Calculated properties

Calculations on phosphorus replacing nitrogen (site 4 of 6) in TiTa3W2N6 in P3m1 (16.7% P) with DFT (r2SCAN) yield a lattice parameter along the a axis of 2.961 angstrom, a cell parameter along the c axis of 17.59 angstrom, a mean dopant–neighbour distance over the 6 closest atoms of 2.420 angstrom and a volume change per atom of 6.207 %.
With DFT (PBEsol), we obtain for Co2Cu2Al in R-3m a lattice parameter along the a axis of 2.554 angstrom, a cell parameter along the c axis of 29.71 angstrom, a theoretical density of 8.068 g/cm^3, a ⟨dNN⟩ of 2.452 angstrom and a shortest interatomic contact of 2.420 angstrom.
With DFT (r2SCAN), we obtain for nickel replacing copper (site 2 of 4) in ordered Sr0.25Ca0.75Cu in P3m1 (1 in 16) a lattice parameter along the a axis of 4.156 angstrom, a cell parameter along the c axis of 14.78 angstrom, a mean dopant–neighbour distance over the 3 closest atoms of 2.367 angstrom and a volume change per atom of -0.470 %.
With DFT (PBEsol), we obtain for tetragonal lanthanum orthovanadate a lattice parameter along the a axis of 7.432 angstrom and a cell parameter along the c axis of 6.488 angstrom. Experiment gives LaVO4 (I41/amd) a = 7.458, c = 6.542 Å (X-ray diffraction).
Calculations on Nb2CrFe3 in P6_3/mmc with DFT (PBEsol) yield a lattice parameter along the a axis of 4.793 angstrom, a cell parameter along the c axis of 7.624 angstrom, a theoretical density of 8.873 g/cm^3, a ⟨dNN⟩ of 2.474 angstrom and a shortest interatomic contact of 2.331 angstrom.
With DFT (r2SCAN), we obtain for strontium replacing rubidium (site 2 of 2) in ordered Cs0.2Rb0.8Br in Immm (1 in 12) a lattice parameter along the a axis of 4.969 angstrom, a lattice parameter b of 7.039 angstrom, a cell parameter along the c axis of 24.85 angstrom, a mean dopant–neighbour distance over the 6 closest atoms of 3.118 angstrom and a volume change per atom of 0.961 %.
Calculations on TaPd6Te in P4/mmm with DFT (r2SCAN) yield a lattice parameter along the a axis of 3.969 angstrom and a cell parameter along the c axis of 8.206 angstrom.
With r2SCAN+rVV10, we obtain for scandium replacing tungsten (site 3 of 3) in ordered W0.75Mo0.25S0.5Te1.5 in Pmm2 (1 in 6) a lattice parameter along the a axis of 3.443 angstrom, a lattice parameter b of 14.28 angstrom, a cell parameter along the c axis of 5.970 angstrom, a mean dopant–neighbour distance over the 6 closest atoms of 2.859 angstrom and a volume change per atom of 2.458 %.